Relaxed structures from a DFT study of Rh on Hf's site in HfO2 (P42/nmc)

They can include metastable forms and reference structures, such as a clean host or a free molecule. Learned potentials proposed many of the starting structures, and made any amorphous part.

A periodic cell (Hf19O40Rh, charge -1), relaxed in r2SCAN with forces of up to 0.11 eV/Å left:
60
Lattice="3.5764 7.1528 -5.2019 3.5764 7.1528 5.2019 7.1528 -3.5764 -5.2019" pbc="T T T"
O 9.855 2.762 -8.089
O 8.043 4.484 -7.491
Hf 9.974 4.469 -6.59
Hf 6.305 4.472 -6.418
O 6.214 2.633 -5.507
O 9.883 2.73 -5.506
O 9.896 6.189 -5.478
O 6.276 6.332 -5.529
O 13.421 9.798 -5.493
O 4.557 4.513 -4.953
O 8.132 0.906 -4.89
O 7.965 4.456 -4.889
O 8.146 8.019 -4.883
O 11.511 8.065 -4.861
Hf 8.11 -0.877 -3.885
Hf 4.438 2.746 -3.947
Hf 8.05 2.68 -3.87
Hf 7.986 6.237 -3.883
Hf 4.477 6.287 -3.915
Hf 11.58 6.281 -3.889
Hf 8.043 9.804 -3.916
Hf 11.625 9.832 -3.877
O 6.226 5.922 -3.011
O 6.294 10.168 -3.012
O 6.318 -0.991 -2.881
O 2.659 2.561 -2.947
O 9.868 2.627 -2.934
O 6.231 2.738 -2.936
O 9.779 6.354 -2.881
O 9.818 9.751 -2.887
O 4.345 4.377 -2.353
O 8.177 11.713 -2.353
O 4.546 0.858 -2.298
O 7.999 0.964 -2.282
O 8.1 4.402 -2.282
O 4.663 8.041 -2.281
O 7.859 8.049 -2.28
O 11.632 8.031 -2.289
Hf 2.685 0.893 -1.443
Hf 6.196 4.431 -1.436
Hf 9.702 8.046 -1.387
Hf 6.325 11.659 -1.436
Hf 6.274 0.886 -1.208
Hf 2.641 4.466 -1.216
Hf 9.825 4.475 -1.207
Rh 6.262 8.044 -0.897
O 2.669 2.606 -0.329
O 6.255 2.716 -0.29
O 6.243 6.082 -0.328
O 9.78 6.326 -0.275
O 6.28 10.007 -0.33
O 4.388 4.424 0.249
O 0.799 0.918 0.319
O 8.164 4.448 0.342
O 4.583 8.045 0.316
O 7.937 8.046 0.316
Hf 4.508 6.189 1.254
Hf 8.095 6.234 1.313
O 6.285 6.377 2.256
O 4.401 8.082 2.905

A periodic cell (Hf19O40Rh, charge +1, atomic moments summing to 1.9 μB), relaxed in r2SCAN with forces of up to 0.16 eV/Å left:
60
Lattice="3.5764 7.1528 -5.2019 3.5764 7.1528 5.2019 7.1528 -3.5764 -5.2019" pbc="T T T"
O 9.847 2.804 -8.052
O 9.985 6.132 -7.955
O 8.043 4.535 -7.485
Hf 9.943 4.46 -6.503
Hf 6.301 4.451 -6.436
O 6.28 6.297 -5.561
O 6.13 2.664 -5.46
O 9.963 2.699 -5.462
O 13.315 9.867 -5.466
O 9.857 6.179 -5.346
O 4.4 4.521 -4.987
O 8.072 0.955 -4.917
O 8.023 4.408 -4.919
O 11.659 7.98 -4.865
O 8.118 8.027 -4.831
Hf 8.127 -0.835 -3.913
Hf 4.452 2.754 -3.935
Hf 7.97 6.196 -3.914
Hf 4.453 6.26 -3.914
Hf 8.066 9.831 -3.915
Hf 11.624 9.836 -3.937
Hf 8.049 2.682 -3.805
Hf 4.614 -0.905 -3.749
Hf 11.483 6.272 -3.748
O 2.658 2.491 -3.017
O 6.212 5.866 -3.042
O 6.309 10.228 -3.04
O 9.878 2.58 -2.899
O 6.22 2.786 -2.899
O 9.688 6.388 -2.754
O 9.825 9.716 -2.848
O 4.329 4.357 -2.369
O 8.195 11.74 -2.37
O 4.593 0.819 -2.259
O 7.993 0.983 -2.282
O 8.107 4.385 -2.285
O 11.63 7.985 -2.281
O 4.738 8.046 -2.201
O 7.782 8.051 -2.196
Hf 2.685 0.895 -1.448
Hf 6.201 4.382 -1.431
Hf 6.324 11.714 -1.43
Hf 9.733 8.057 -1.3
Hf 6.308 0.823 -1.153
Hf 2.645 4.487 -1.236
Hf 9.79 4.544 -1.153
Rh 6.259 8.047 -0.92
O 6.08 6.239 -0.488
O 6.429 9.855 -0.485
O 2.663 2.643 -0.356
O 6.354 2.653 -0.263
O 9.814 6.339 -0.142
O 4.539 4.418 0.216
O 8.006 4.541 0.334
O 7.929 7.999 0.332
O 4.584 8.096 0.329
O 0.823 0.911 0.37
Hf 4.493 6.186 1.263
O 6.286 6.457 2.181
O 4.352 8.127 2.944

A periodic cell (Hf19O40Rh, charge +3, atomic moments summing to 1.9 μB), relaxed in r2SCAN with forces of up to 0.53 eV/Å left:
60
Lattice="3.5764 7.1528 -5.2019 3.5764 7.1528 5.2019 7.1528 -3.5764 -5.2019" pbc="T T T"
O 9.891 5.979 -8.052
O 9.921 2.912 -8.049
O 7.904 4.425 -7.59
Hf 9.542 4.489 -6.46
O 6.127 6.189 -5.594
O 6.291 2.799 -5.486
O 13.428 9.829 -5.469
O 9.849 2.671 -5.412
O 9.782 6.299 -5.413
O 7.972 0.974 -4.966
O 4.342 4.385 -5.047
O 7.916 8.051 -4.951
O 8.101 4.515 -4.94
O 11.79 7.986 -4.93
Hf 4.428 6.172 -4.074
Hf 7.967 -0.81 -4.024
Hf 4.524 2.618 -3.979
Hf 7.971 2.728 -3.945
Hf 8.116 6.303 -3.894
Hf 8.016 9.804 -3.944
Hf 11.644 9.846 -3.878
Hf 11.656 6.35 -3.757
O 6.172 6.694 -3.037
O 2.77 2.687 -2.881
O 6.139 9.55 -2.903
O 9.8 9.799 -2.905
O 6.256 2.706 -2.804
O 9.691 2.721 -2.805
O 9.869 6.398 -2.84
O 7.854 11.547 -2.467
O 8.007 0.76 -2.366
O 4.577 4.643 -2.426
O 7.978 4.68 -2.375
O 11.742 8.128 -2.358
O 4.443 0.713 -2.311
O 8.121 8.089 -2.321
Rh 6.356 8.013 -1.596
Hf 9.664 11.613 -1.451
Hf 2.819 4.547 -1.363
Hf 6.224 0.838 -1.339
Hf 6.284 4.371 -1.251
Hf 9.775 4.457 -1.314
Hf 2.654 0.925 -1.242
Hf 9.906 8.078 -1.237
Hf 6.16 11.534 -1.24
O 4.507 8.043 -1.059
O 6.572 6.459 -0.496
O 6.476 9.582 -0.377
O 2.692 2.799 -0.282
O 9.956 6.201 -0.307
O 6.293 2.575 -0.249
O 8.002 4.449 0.219
O 4.62 4.503 0.185
O 0.969 0.903 0.348
O 8.51 8.01 0.411
O 4.457 8.054 0.416
Hf 8.042 6.25 1.289
Hf 4.288 6.159 1.377
O 6.163 6.143 2.141
O 4.439 8.048 2.857

A periodic cell (Hf19O40Rh, charge -3), relaxed in r2SCAN with forces of up to 0.32 eV/Å left:
60
Lattice="3.5764 7.1528 -5.2019 3.5764 7.1528 5.2019 7.1528 -3.5764 -5.2019" pbc="T T T"
O 9.797 2.218 -8.288
O 8.158 4.446 -7.525
Hf 6.314 4.499 -6.429
Hf 9.805 4.634 -6.376
O 9.578 2.738 -5.673
O 6.527 2.668 -5.604
O 13.67 9.738 -5.588
O 6.317 6.329 -5.437
O 9.712 6.449 -5.414
O 11.561 8.127 -5.006
O 7.941 8.173 -4.956
O 8.051 0.847 -4.903
O 8.055 4.584 -4.859
O 4.861 4.402 -4.793
Hf 8.049 2.717 -3.96
Hf 8.008 -0.924 -3.921
Hf 4.486 6.217 -3.924
Hf 8.002 6.441 -3.88
Hf 11.537 6.36 -3.939
Hf 11.594 9.836 -3.86
Hf 8.053 9.88 -3.88
Hf 4.369 2.661 -3.813
O 6.239 2.633 -2.954
O 9.88 2.683 -3.03
O 6.275 6.041 -2.884
O 9.81 5.968 -2.916
O 6.222 9.882 -2.876
O 9.832 10.106 -2.939
O 6.251 -0.77 -2.834
O 2.536 2.632 -2.847
O 4.156 7.736 -2.454
O 8.27 8.067 -2.509
O 8.039 1.05 -2.374
O 11.433 7.971 -2.374
O 4.428 1.027 -2.279
O 8.074 11.705 -2.252
O 8.036 4.211 -2.21
O 4.413 4.284 -2.212
Hf 6.261 1.03 -1.38
Hf 9.859 4.387 -1.358
Hf 6.225 4.543 -1.371
Hf 6.215 11.621 -1.394
Hf 2.668 0.947 -1.25
Hf 2.565 4.501 -1.306
Rh 5.396 8.838 -1.288
Hf 9.741 8.016 -1.191
O 2.575 2.703 -0.277
O 6.192 2.779 -0.271
O 9.909 6.188 -0.3
O 6.482 10.072 -0.118
O 6.317 6.016 -0.026
O 0.951 0.877 0.284
O 8.349 4.381 0.33
O 4.364 8.061 0.323
O 4.208 4.526 0.358
O 8.284 8.033 0.39
Hf 8.061 6.195 1.252
Hf 4.641 6.244 1.382
O 6.392 6.219 2.443
O 4.525 7.853 2.904

A periodic cell (Hf19O40Rh, charge -2, atomic moments summing to 1 μB), relaxed in r2SCAN with forces of up to 0.21 eV/Å left:
60
Lattice="3.5764 7.1528 -5.2019 3.5764 7.1528 5.2019 7.1528 -3.5764 -5.2019" pbc="T T T"
O 9.817 2.621 -8.093
O 8.1 4.533 -7.497
Hf 9.949 4.486 -6.572
Hf 6.348 4.46 -6.415
O 6.385 2.625 -5.543
O 9.724 2.736 -5.541
O 9.802 6.25 -5.537
O 6.316 6.322 -5.512
O 13.449 9.744 -5.491
O 8.09 8.086 -4.972
O 4.636 4.461 -4.918
O 8.156 0.862 -4.844
O 7.947 4.499 -4.845
O 11.4 8.07 -4.843
Hf 8.104 -0.976 -3.927
Hf 4.397 2.715 -3.89
Hf 8.046 2.68 -3.899
Hf 4.463 6.265 -3.895
Hf 7.988 6.331 -3.919
Hf 11.565 6.283 -3.902
Hf 8.051 9.824 -3.894
Hf 11.622 9.831 -3.895
O 6.24 5.974 -2.979
O 6.273 10.118 -2.979
O 6.316 -0.812 -2.909
O 2.617 2.623 -2.894
O 6.206 2.716 -2.94
O 9.889 2.651 -2.939
O 9.781 6.182 -2.91
O 9.851 9.89 -2.891
O 4.475 8.027 -2.451
O 8.037 8.063 -2.436
O 4.479 0.943 -2.341
O 4.354 4.379 -2.32
O 11.573 7.984 -2.294
O 8.166 11.712 -2.321
O 8.03 1.074 -2.235
O 8.068 4.301 -2.237
Hf 2.681 0.893 -1.38
Hf 6.195 4.454 -1.448
Hf 9.724 8.027 -1.367
Hf 6.324 11.636 -1.447
Hf 6.257 0.938 -1.281
Hf 9.84 4.421 -1.282
Hf 2.595 4.477 -1.215
Rh 6.266 8.045 -0.651
O 2.636 2.615 -0.308
O 6.231 2.77 -0.288
O 9.882 6.261 -0.335
O 6.313 6.053 -0.227
O 6.216 10.036 -0.227
O 0.863 0.847 0.219
O 4.314 4.475 0.283
O 4.361 8.032 0.283
O 8.173 8.058 0.29
O 8.279 4.442 0.36
Hf 4.544 6.223 1.309
Hf 8.107 6.229 1.3
O 6.324 6.317 2.306
O 4.464 8 2.854

A periodic cell (Hf19O40Rh, atomic moments summing to 1 μB), relaxed in r2SCAN with forces of up to 0.19 eV/Å left:
60
Lattice="3.5764 7.1528 -5.2019 3.5764 7.1528 5.2019 7.1528 -3.5764 -5.2019" pbc="T T T"
O 9.833 2.8 -8.059
O 8.048 4.543 -7.465
Hf 9.971 4.468 -6.531
Hf 6.308 4.462 -6.416
O 6.141 2.65 -5.476
O 9.953 2.714 -5.476
O 6.311 6.313 -5.543
O 13.333 9.835 -5.469
O 9.846 6.188 -5.39
O 4.47 4.545 -4.969
O 8.1 0.948 -4.882
O 7.993 4.414 -4.883
O 8.126 8.043 -4.859
O 11.598 8.002 -4.844
Hf 4.434 2.752 -3.964
Hf 8.121 -0.863 -3.912
Hf 7.976 6.224 -3.912
Hf 4.455 6.274 -3.883
Hf 8.064 9.818 -3.883
Hf 11.625 9.836 -3.927
Hf 8.048 2.682 -3.792
Hf 11.513 6.269 -3.781
O 2.663 2.513 -2.982
O 6.224 5.901 -3.017
O 6.295 10.195 -3.016
O 9.886 2.596 -2.902
O 6.21 2.772 -2.902
O 9.839 9.72 -2.855
O 6.38 -0.993 -2.795
O 9.716 6.359 -2.797
O 4.325 4.384 -2.364
O 8.197 11.713 -2.365
O 4.576 0.829 -2.277
O 8.005 0.988 -2.255
O 8.094 4.382 -2.259
O 4.702 8.046 -2.258
O 11.625 7.976 -2.262
O 7.82 8.051 -2.253
Hf 2.685 0.894 -1.445
Hf 6.182 4.418 -1.417
Hf 6.34 11.677 -1.417
Hf 9.706 8.049 -1.327
Hf 6.295 0.856 -1.171
Hf 2.637 4.477 -1.215
Hf 9.803 4.51 -1.172
Rh 6.261 8.048 -0.951
O 6.074 6.186 -0.4
O 6.44 9.91 -0.397
O 2.632 2.627 -0.338
O 6.335 2.685 -0.265
O 9.825 6.329 -0.187
O 4.47 4.396 0.234
O 0.816 0.895 0.342
O 7.931 7.997 0.302
O 4.584 8.098 0.299
O 8.066 4.517 0.355
Hf 4.509 6.19 1.235
Hf 8.161 6.25 1.421
O 6.28 6.432 2.217
O 4.37 8.115 2.925

A periodic cell (Hf19O40Rh, charge +2, atomic moments summing to 2.8 μB), relaxed in r2SCAN with forces of up to 0.16 eV/Å left:
60
Lattice="3.5764 7.1528 -5.2019 3.5764 7.1528 5.2019 7.1528 -3.5764 -5.2019" pbc="T T T"
O 9.851 2.901 -8.16
O 9.956 6.063 -7.929
O 7.953 4.485 -7.562
Hf 9.763 4.371 -6.587
Hf 6.208 4.551 -6.485
Hf 9.893 7.878 -6.294
O 5.979 2.701 -5.557
O 10.114 2.661 -5.559
O 13.196 9.902 -5.599
O 6.274 6.336 -5.478
O 9.958 6.04 -5.301
O 8.048 1.014 -5.041
O 8.047 4.346 -5.044
O 4.367 4.644 -5.042
O 11.671 7.945 -4.928
O 8.224 7.974 -4.74
Hf 4.434 2.884 -3.997
Hf 11.625 9.836 -4.042
Hf 8.039 -0.738 -3.933
Hf 8.059 6.097 -3.936
Hf 4.547 6.303 -3.85
Hf 7.974 9.789 -3.852
Hf 8.049 2.68 -3.807
Hf 11.546 6.271 -3.725
O 9.894 2.476 -3.002
O 6.203 2.889 -3.002
O 6.326 5.932 -2.991
O 9.821 9.622 -2.953
O 6.197 10.164 -2.99
O 2.727 2.619 -2.871
O 9.716 6.459 -2.728
O 7.905 0.981 -2.381
O 8.194 4.385 -2.385
O 4.392 4.506 -2.428
O 11.722 8.038 -2.359
O 8.13 11.59 -2.43
O 4.591 0.708 -2.169
O 4.792 7.963 -2.048
O 7.727 8.14 -2.042
Hf 2.684 0.894 -1.431
Hf 6.285 4.381 -1.445
Hf 9.914 8.145 -1.383
Hf 6.238 11.714 -1.444
Hf 2.738 4.385 -1.283
Hf 9.78 4.641 -1.093
Rh 6.258 8.048 -0.817
O 6.47 2.618 -0.393
O 6.139 6.192 -0.399
O 6.369 9.904 -0.393
O 2.672 2.602 -0.274
O 9.714 6.476 -0.098
O 4.573 4.296 0.16
O 7.993 4.577 0.271
O 0.72 0.964 0.459
O 4.829 8.044 0.546
O 7.686 8.049 0.548
Hf 4.509 6.056 1.202
Hf 8.129 6.249 1.478
O 6.216 6.326 2.327
O 4.353 8.239 3.034

A periodic cell (Hf19O40Rh, charge +5, atomic moments summing to 1.9 μB), relaxed in r2SCAN with forces of up to 0.13 eV/Å left:
60
Lattice="3.5764 7.1528 -5.2019 3.5764 7.1528 5.2019 7.1528 -3.5764 -5.2019" pbc="T T T"
O 9.919 2.865 -7.996
O 9.889 6.025 -7.983
O 7.933 4.439 -7.628
Hf 9.571 4.498 -6.453
O 6.059 6.186 -5.613
O 6.274 2.813 -5.476
O 9.839 2.693 -5.351
O 13.515 9.983 -5.423
O 9.844 6.316 -5.324
O 7.963 1.018 -4.957
O 8.082 4.556 -5.008
O 7.882 8.04 -4.987
O 11.904 8.009 -4.892
O 4.704 8.089 -4.646
Hf 4.516 2.595 -3.964
Hf 7.936 2.797 -3.987
Hf 4.413 6.081 -4.049
Hf 8.045 9.821 -3.993
Hf 7.978 -0.702 -3.931
Hf 8.07 6.318 -3.926
Hf 11.642 9.869 -3.855
Hf 11.584 6.367 -3.731
O 6.109 6.702 -3.047
O 6.154 9.476 -2.987
O 2.734 2.602 -2.931
O 9.812 9.822 -2.892
O 6.251 2.636 -2.781
O 9.801 6.318 -2.765
O 9.625 2.694 -2.733
O 4.548 4.539 -2.499
O 7.867 4.663 -2.474
O 7.823 11.538 -2.515
O 8.143 8.099 -2.367
O 4.424 0.667 -2.323
O 8.027 0.709 -2.321
O 11.714 8.086 -2.345
Rh 6.39 8.061 -1.65
Hf 9.662 11.618 -1.495
Hf 9.648 4.525 -1.421
Hf 2.807 4.584 -1.36
Hf 6.209 0.783 -1.35
Hf 2.666 0.954 -1.275
Hf 6.241 4.263 -1.269
Hf 9.927 8.077 -1.208
Hf 6.172 11.751 -1.236
O 4.521 8.054 -1.04
O 6.677 6.608 -0.52
O 6.576 9.498 -0.465
O 2.73 2.839 -0.31
O 6.263 2.518 -0.227
O 10.086 6.095 -0.23
O 7.938 4.451 0.146
O 4.663 4.575 0.13
O 7.851 11.49 0.114
O 8.581 7.956 0.422
O 4.531 8.056 0.409
Hf 8.046 6.212 1.333
Hf 4.255 6.179 1.415
O 6.151 6.106 2.107
O 4.397 8.008 2.916

A periodic cell (Hf19O40Rh, charge +5, atomic moments summing to 3.6 μB), relaxed in r2SCAN with forces of up to 0.31 eV/Å left:
60
Lattice="3.5764 7.1528 -5.2019 3.5764 7.1528 5.2019 7.1528 -3.5764 -5.2019" pbc="T T T"
O 9.919 2.865 -8
O 9.89 6.021 -7.977
O 7.936 4.438 -7.628
Hf 9.57 4.492 -6.451
O 6.056 6.201 -5.616
O 6.272 2.803 -5.475
O 9.835 2.698 -5.355
O 13.494 9.956 -5.43
O 9.834 6.301 -5.321
O 7.96 1.015 -4.954
O 8.057 4.56 -5.018
O 7.894 8.046 -4.981
O 11.896 7.997 -4.895
O 4.676 8.09 -4.68
Hf 4.407 6.088 -4.053
Hf 4.513 2.588 -3.964
Hf 7.937 2.798 -3.979
Hf 8.048 9.826 -3.977
Hf 7.983 -0.704 -3.93
Hf 8.064 6.321 -3.924
Hf 11.647 9.859 -3.865
Hf 11.577 6.358 -3.73
O 6.105 6.715 -3.056
O 6.158 9.527 -2.959
O 2.733 2.592 -2.931
O 9.823 9.805 -2.889
O 6.245 2.636 -2.78
O 9.793 6.331 -2.763
O 9.632 2.684 -2.744
O 4.551 4.537 -2.49
O 7.876 4.644 -2.475
O 7.845 11.548 -2.504
O 8.137 8.12 -2.361
O 4.432 0.677 -2.319
O 8.016 0.72 -2.317
O 11.72 8.081 -2.342
Rh 6.391 8.075 -1.647
Hf 9.671 11.619 -1.478
Hf 9.653 4.51 -1.414
Hf 2.813 4.59 -1.355
Hf 6.21 0.785 -1.335
Hf 2.665 0.965 -1.282
Hf 6.241 4.27 -1.27
Hf 6.174 11.709 -1.25
Hf 9.929 8.082 -1.217
O 4.516 8.063 -1.051
O 6.673 6.606 -0.551
O 6.577 9.508 -0.456
O 2.728 2.835 -0.304
O 6.268 2.528 -0.226
O 10.088 6.091 -0.225
O 7.946 4.454 0.146
O 4.659 4.571 0.135
O 7.864 11.493 0.124
O 8.562 7.943 0.413
O 4.534 8.055 0.406
Hf 8.059 6.202 1.339
Hf 4.266 6.183 1.419
O 6.166 6.113 2.102
O 4.395 8.005 2.902

A periodic cell (Hf19O40Rh, charge +4, atomic moments summing to 2.8 μB), relaxed in r2SCAN with forces of up to 0.37 eV/Å left:
60
Lattice="3.5764 7.1528 -5.2019 3.5764 7.1528 5.2019 7.1528 -3.5764 -5.2019" pbc="T T T"
O 9.925 2.887 -8.029
O 9.899 5.988 -8.016
O 7.919 4.422 -7.598
Hf 9.554 4.481 -6.452
O 6.111 6.173 -5.593
O 6.294 2.815 -5.472
O 13.422 9.884 -5.45
O 9.847 2.673 -5.386
O 9.807 6.292 -5.362
O 7.967 0.977 -4.969
O 8.106 4.517 -4.951
O 7.898 8.039 -4.933
O 11.829 7.976 -4.931
Hf 4.417 6.167 -4.096
Hf 7.967 -0.801 -4.014
Hf 8.037 9.829 -3.981
Hf 4.527 2.645 -3.945
Hf 7.96 2.735 -3.95
Hf 8.102 6.29 -3.912
Hf 11.643 9.853 -3.871
Hf 11.603 6.355 -3.737
O 6.138 6.703 -3.019
O 2.749 2.652 -2.908
O 6.143 9.513 -2.947
O 9.804 9.806 -2.898
O 6.257 2.68 -2.782
O 9.67 2.68 -2.763
O 9.832 6.365 -2.792
O 4.577 4.597 -2.468
O 7.844 11.534 -2.498
O 8.004 0.742 -2.369
O 7.949 4.659 -2.401
O 11.727 8.112 -2.359
O 4.435 0.68 -2.28
O 8.132 8.104 -2.325
Rh 6.392 8.044 -1.635
Hf 9.662 11.609 -1.477
Hf 2.822 4.569 -1.377
Hf 6.225 0.803 -1.337
Hf 6.276 4.322 -1.254
Hf 9.741 4.505 -1.333
Hf 6.15 11.651 -1.268
Hf 2.642 0.935 -1.232
Hf 9.92 8.093 -1.203
O 4.514 8.047 -1.067
O 6.64 6.535 -0.509
O 6.534 9.528 -0.447
O 2.724 2.824 -0.298
O 9.945 6.198 -0.266
O 6.274 2.548 -0.236
O 7.87 11.523 0.126
O 4.652 4.548 0.152
O 7.966 4.461 0.202
O 1.009 0.913 0.36
O 8.535 8.026 0.449
O 4.509 8.054 0.396
Hf 8.059 6.253 1.324
Hf 4.272 6.174 1.397
O 6.159 6.123 2.126
O 4.417 8.028 2.85

A periodic cell (Hf19O40Rh, charge +7), relaxed in r2SCAN with forces of up to 0.44 eV/Å left:
60
Lattice="3.5764 7.1528 -5.2019 3.5764 7.1528 5.2019 7.1528 -3.5764 -5.2019" pbc="T T T"
O 9.944 2.856 -7.963
O 9.951 5.92 -7.958
O 7.94 4.4 -7.612
Hf 9.601 4.401 -6.44
O 6.207 6.147 -5.464
O 6.119 2.684 -5.429
O 13.38 10.019 -5.361
O 9.882 2.661 -5.302
O 9.857 6.162 -5.302
O 7.992 0.979 -5.072
O 8.017 4.402 -5.057
O 11.792 7.976 -4.976
O 7.928 7.999 -4.932
Hf 8.092 9.847 -4.067
Hf 7.916 -0.774 -4.045
Hf 4.467 2.819 -3.96
Hf 4.453 6.241 -4.04
Hf 7.979 6.192 -4.019
Hf 7.944 2.676 -3.94
Hf 11.668 9.84 -3.91
Hf 11.546 6.313 -3.739
O 6.122 9.484 -3.106
O 2.73 2.497 -2.989
O 9.85 9.822 -2.868
O 6.203 2.569 -2.794
O 9.727 6.391 -2.761
O 6.176 6.707 -2.832
O 9.631 2.702 -2.7
O 4.544 4.493 -2.559
O 7.87 4.601 -2.493
O 7.8 11.485 -2.527
O 8.025 0.722 -2.431
O 11.755 8.055 -2.427
O 8.153 8.331 -2.367
O 4.486 0.524 -2.255
Rh 6.443 8.301 -1.697
Hf 9.638 4.586 -1.385
Hf 9.645 11.57 -1.421
Hf 6.268 0.69 -1.298
Hf 2.678 0.921 -1.273
Hf 6.233 4.155 -1.33
Hf 2.831 4.602 -1.348
Hf 10 8.069 -1.325
Hf 6.134 11.818 -1.251
O 4.631 7.952 -1.046
O 6.524 9.743 -0.538
O 2.853 2.827 -0.375
O 6.257 2.473 -0.229
O 9.881 6.231 -0.199
O 7.03 7.249 -0.164
O 7.813 4.506 0.142
O 4.747 4.626 0.092
O 7.874 11.654 0.082
O 8.186 7.925 0.318
O 1.127 0.947 0.403
O 4.678 7.979 0.38
Hf 8.048 6.081 1.521
Hf 4.261 6.154 1.471
O 6.124 6.082 2.276
O 4.352 8.055 2.88

A periodic cell (Hf19O40Rh, charge +7, atomic moments summing to 1.8 μB), relaxed in r2SCAN with forces of up to 0.18 eV/Å left:
60
Lattice="3.5764 7.1528 -5.2019 3.5764 7.1528 5.2019 7.1528 -3.5764 -5.2019" pbc="T T T"
O 9.95 2.862 -7.96
O 9.951 5.914 -7.943
O 7.937 4.384 -7.606
Hf 9.6 4.401 -6.428
O 6.204 6.158 -5.471
O 6.093 2.664 -5.442
O 13.407 10.029 -5.359
O 9.88 2.664 -5.29
O 9.862 6.165 -5.295
O 7.998 0.989 -5.08
O 7.998 4.401 -5.059
O 11.787 7.987 -4.975
O 7.967 7.996 -4.948
Hf 8.1 9.852 -4.089
Hf 7.902 -0.743 -4.02
Hf 4.451 2.821 -3.968
Hf 4.464 6.229 -4.027
Hf 7.959 6.194 -4.016
Hf 7.944 2.684 -3.926
Hf 11.673 9.853 -3.923
Hf 11.545 6.313 -3.748
O 6.118 9.457 -3.132
O 2.72 2.477 -2.997
O 9.85 9.814 -2.881
O 6.192 2.59 -2.809
O 9.728 6.391 -2.753
O 6.168 6.633 -2.806
O 9.64 2.706 -2.696
O 4.517 4.482 -2.574
O 7.891 4.58 -2.504
O 7.798 11.486 -2.536
O 8.012 0.744 -2.432
O 11.765 8.054 -2.432
O 4.495 0.533 -2.267
O 8.144 8.327 -2.348
Rh 6.434 8.293 -1.692
Hf 6.232 4.183 -1.357
Hf 9.634 4.582 -1.383
Hf 9.64 11.565 -1.417
Hf 6.255 0.708 -1.278
Hf 2.693 0.925 -1.287
Hf 2.829 4.61 -1.34
Hf 10.022 8.07 -1.342
Hf 6.131 11.819 -1.252
O 4.628 7.946 -1.036
O 6.506 9.761 -0.546
O 2.886 2.83 -0.392
O 6.262 2.501 -0.243
O 9.881 6.243 -0.185
O 7.053 7.201 -0.183
O 7.827 4.507 0.138
O 4.757 4.646 0.083
O 7.882 11.655 0.072
O 1.146 0.973 0.44
O 8.123 7.893 0.357
O 4.67 7.982 0.38
Hf 8.052 6.054 1.54
Hf 4.266 6.153 1.472
O 6.128 6.09 2.276
O 4.354 8.056 2.902

A periodic cell (Hf19O40Rh, charge +6, atomic moments summing to 1 μB), relaxed in r2SCAN with forces of up to 0.64 eV/Å left:
60
Lattice="3.5764 7.1528 -5.2019 3.5764 7.1528 5.2019 7.1528 -3.5764 -5.2019" pbc="T T T"
O 9.947 2.862 -7.976
O 9.959 5.915 -7.971
O 7.95 4.411 -7.602
Hf 9.598 4.408 -6.432
O 6.216 6.162 -5.475
O 6.137 2.702 -5.444
O 13.353 9.986 -5.38
O 9.871 2.658 -5.323
O 9.86 6.17 -5.317
O 7.986 0.968 -5.054
O 8.024 4.415 -5.031
O 11.778 7.973 -4.967
O 7.939 7.999 -4.922
Hf 7.93 -0.792 -4.047
Hf 4.445 2.825 -3.98
Hf 7.956 6.199 -3.989
Hf 4.475 6.258 -4.036
Hf 8.082 9.842 -4.048
Hf 7.941 2.675 -3.923
Hf 11.666 9.846 -3.918
Hf 11.53 6.312 -3.747
O 6.129 9.502 -3.099
O 2.719 2.499 -2.989
O 9.851 9.832 -2.886
O 6.182 2.589 -2.812
O 9.724 6.39 -2.767
O 6.183 6.634 -2.815
O 9.658 2.679 -2.727
O 4.519 4.481 -2.543
O 7.907 4.552 -2.47
O 7.819 11.497 -2.513
O 8.003 0.754 -2.427
O 11.742 8.056 -2.413
O 8.148 8.327 -2.35
O 4.482 0.514 -2.242
Rh 6.448 8.299 -1.664
Hf 2.816 4.595 -1.352
Hf 9.672 4.56 -1.362
Hf 9.654 11.579 -1.431
Hf 6.255 0.704 -1.294
Hf 2.672 0.918 -1.275
Hf 6.234 4.168 -1.347
Hf 9.978 8.07 -1.306
Hf 6.126 11.793 -1.265
O 4.639 7.965 -1.05
O 6.537 9.775 -0.529
O 2.839 2.816 -0.374
O 6.256 2.486 -0.247
O 9.868 6.231 -0.211
O 7.083 7.222 -0.164
O 4.738 4.617 0.093
O 7.894 11.676 0.091
O 7.818 4.498 0.159
O 1.07 0.937 0.345
O 4.643 7.991 0.397
O 8.233 7.969 0.351
Hf 8.059 6.095 1.498
Hf 4.276 6.151 1.45
O 6.133 6.081 2.256
O 4.356 8.043 2.854
